First-principles data

Task: estimate the PBEsol result for antifluorite disodium selenide (space group Fm-3m).
Answer: calculated band gap 2.00 eV

Task: estimate the r²SCAN+rVV10 result for monazite samarium(III) phosphate (remark: 4f levels left out).
Answer: calculated band gap 6.44 eV

Experimentally, Pd3Pb (Pm-3m) has a formation enthalpy of -118.4 kJ/mol (high-temperature direct synthesis calorimetry).
Task: estimate the r²SCAN result for zvyagintsevite (Pd$_3$Pb).
Answer: formation energy -0.32 eV/atom

Task: estimate the PBE result for CuAlTe2 (space group I-42d).
Answer: volume 28.1 Å³/atom